{"formula": "GeSiN2O", "sg": "Cm, no. 8", "case": "neutral N monovacancy (next to 2 Ge and 1 Si), 30-atom cell", "xc": "LDA", "net μ_spin per cell [Bohr magnetons]": 1, "maximum spin magnetic moment on a single atom [Bohr magnetons]": 0.119}
{"formula": "Al2InBP4", "sg": "P3m1, no. 156", "case": "(11-20) surface plane, 7.5 Å film", "xc": "PET-MAD-S 1.6+D3(BJ) (machine-learned potential)", "E_surf [J/m^2]": 0.64}
{"formula": "Al3SbP2", "sg": "Cc, no. 9", "case": "neutral Sb-on-Al antisite (site 1 of 3), 36-atom cell", "xc": "r²SCAN", "average displacement of first-nearest-neighbor atoms away from the defect site [Å]": 0.221, "maximum host-atom displacement [Å]": 0.409}
{"formula": "In2PSb", "sg": "P3m1", "case": "neutral Sb-on-P antisite, 36-atom cell, from the pure elements", "xc": "PET-OMat-S (machine-learned potential)", "energy of formation [eV]": 0.05}
{"formula": "rhombohedral GeSe", "sg": "R3m", "xc": "optB88-vdW", "cell volume per atom [Å^3/atom]": 23.9, "experiment": "GeSe (Pnma): volume 22.57 Å³/atom (diffraction)"}
{"formula": "Sr6In12PbAs11", "sg": "P31m", "xc": "SCAN", "remark": "doubtful: the moment doesn't fit the electron count, so bands are partly filled on this k-mesh", "maximum spin magnetic moment on a single atom [Bohr magnetons]": 0.116}
{"formula": "K2SiO3", "sg": "Cmcm, no. 63", "xc": "PBEsol", "enthalpy of formation [eV/atom]": -2.32, "experiment": "K2SiO3 (phase not stated): formation enthalpy -365.9 kcal/mol (298 K)"}
{"formula": "NbTi2N3", "sg": "I4/mmm, no. 139", "case": "(001) surface plane, 12.9 Å film", "xc": "PBE", "electronic DOS in a window of about ±0.2 eV centered on the Fermi energy [states/eV per atom]": 0.487}
{"formula": "PtNiGeSi", "sg": "P21/m", "case": "(010) surface, 5.3 Å film", "xc": "r²SCAN", "work function Φ [eV]": 4.80}
{"formula": "SnSi2Ge3", "sg": "I-4m2, no. 119", "case": "(100) surface plane, 6.1 Å film, hydrogen-capped", "xc": "r²SCAN", "E_vac − E_CBM [eV]": 3.32}
{"formula": "ZrPtS2Se2", "sg": "Pm", "xc": "r²SCAN+D3(BJ)", "a-axis length [Å]": 5.869, "b [Å]": 3.678, "length of lattice vector c [Å]": 6.066, "theoretical density [g cm⁻³]": 6.452, "average nearest-neighbour interatomic distance [Å]": 2.476, "β (conventional cell) [degrees]": 92.07}
{"formula": "β-Si3N4", "sg": "P63/m", "case": "(0001) surface, 5.9 Å film", "xc": "PBE", "E_surf [J/m^2]": 2.57, "experiment": "Si3N4 (phase not stated): mean surface energy 1.8 J/m² (clean powder surface)"}
{"formula": "Ta2CSe", "sg": "P-6m2", "case": "(11-20) surface, 9.5 Å film", "xc": "PBE", "E_surf [J/m^2]": 1.54}
{"formula": "HAl5O8", "sg": "P6_3mc, no. 186", "case": "Ge substitutional on Al (site 1 of 3), 1 in 10", "xc": "WC", "remark": "doubtful", "net μ_spin per cell [Bohr magnetons]": 0.125, "maximum spin magnetic moment on a single atom [Bohr magnetons]": 0.036}
{"formula": "ordered In0.4Ga0.6As", "sg": "C2, no. 5", "case": "(100) surface plane, 18.5 Å film", "xc": "HSE06@PBE", "E_vac − E_CBM [eV]": 3.65}
{"formula": "CuLiClBr", "sg": "P3m1, no. 156", "case": "(11-20) surface plane, 15.5 Å film", "xc": "r²SCAN+D3(BJ)", "E_vac − E_CBM [eV]": 2.86}
{"formula": "MgHg2STe2", "sg": "P3m1", "xc": "HSE06", "computed occupied-unoccupied gap [eV]": 0.070}
{"formula": "ZnGaInO4", "sg": "R3m, no. 160", "case": "Cd substitutional on Ga, 1 in 4", "xc": "RPBE", "computed max. energy gap near EF [eV]": 1.194, "computed occupied-unoccupied gap [eV]": 0.000, "experiment": "undoped ZnGaInO4 (R-3m): band gap 3.5 eV (single crystal)"}
{"formula": "ordered MoSe1.75S0.25", "sg": "R3m, no. 160", "case": "2D slab, 1 layer", "xc": "rev-vdW-DF2", "remark": "doubtful", "IP [eV]": 5.56}
{"formula": "NiAs-type ZrTe", "case": "Cl substitutional on Te, 1 in 18", "xc": "PBE", "a-axis length [Å]": 3.729, "length of lattice vector c [Å]": 7.927, "doped-site bond distance d_avg, averaged over the 6 nearest neighbours [Å]": 2.875, "ΔV/V (per-atom volumes) [%]": -1.065}
{"formula": "Mg3ZnO4", "sg": "P4/mmm", "case": "(110) surface, 8.5 Å film", "xc": "PBE", "average nearest-neighbour interatomic distance [Å]": 2.116, "film thickness t from the outermost nuclear positions [Å]": 6.593, "min. internuclear distance [Å]": 2.093}
{"formula": "CoPtFeMn", "sg": "P4mm, no. 99", "xc": "PBE", "electronic DOS in a window of about ±0.2 eV centered on the Fermi energy [states/eV per atom]": 0.670, "⟨vF⟩ [10⁵ m/s]": 3.056, "spin polarisation near the Fermi level [%]": -55.89, "maximum spin magnetic moment on a single atom [Bohr magnetons]": 3.550}
{"formula": "Nb2Ag2N3F3", "sg": "C2, no. 5", "xc": "r²SCAN", "conduction-band effective mass [m_e]": 1.63}
{"formula": "WMoS4", "sg": "P-6m2", "case": "neutral Cu interstitial, under +3% of biaxial strain in the (0001) plane, 24-atom cell, from the pure elements", "xc": "PET-OMat-S+D3(BJ) (machine-learned potential)", "energy of formation [eV]": 0.74}